crystal	method	mean atomic volume [A^3/atom]	experimental value
rock-salt KF	PBE+D3(BJ)	19.1	volume = 19.11 Å³/atom (diffraction)